Calculated properties

rock-salt ZnTe was studied in DFT (LDA) (remark: without LO-TO splitting), where its highest zone-center phonon equals 85 cm-1. Experimentally, ZnTe (F-43m) has a highest zone-centre phonon of 176.8 cm⁻¹ (inelastic neutron scattering at room temperature). 10H-ZnS (under biaxial strain of +1.5% in the (0001) plane) was studied in DFT-PBEsol, where its volume equals 19.6 Å³/atom. When unstrained ZnS (10-layer polytype, P63mc) is measured, the volume is 19.76 Å³/atom (diffraction).